Computed values

CrNi2Pd (space group P4/mmm) / PBEsol+DMFT / maximum long-time d-shell magnetic moment in the paramagnetic phase: 3.398 Bohr magnetons / maximum equal-time d-shell moment: 3.686 Bohr magnetons
CsCaSbCl6 (space group P312) / r2SCAN / electron band mass: 1.37 m₀
Mg5ZnO6 (space group P-6m2, hexagonal), at 4 GPa / LDA / computed bandgap: 2.9 eV
InAl3P2SbAs (space group Amm2, orthorhombic), at 3 GPa / SG4 / volume per atom: 23 Å3/atom
LiKO (space group R3m) / HSEsol / computed Eg^dir: 3.317 eV
tetragonal BaO2, +0.75% uniaxial strain along [110] / PBEsol+D3(BJ) / volume per atom: 16 Å3/atom; vs lab value: unstrained BaO2 (I4/mmm): volume = 16.52 Å³/atom (diffraction)
Al4NP2Sb (space group P-4m2, tetragonal) / LDA (remark: without LO-TO splitting) / highest phonon wavenumber at q = 0 (without LO–TO splitting): 493 cm-1
Cu2In3 (space group P-3m1, trigonal), on the lattice of Ni2In3 / r2SCAN / electronic density of states near the Fermi level (within about 0.2 eV): 0.323 states/eV per atom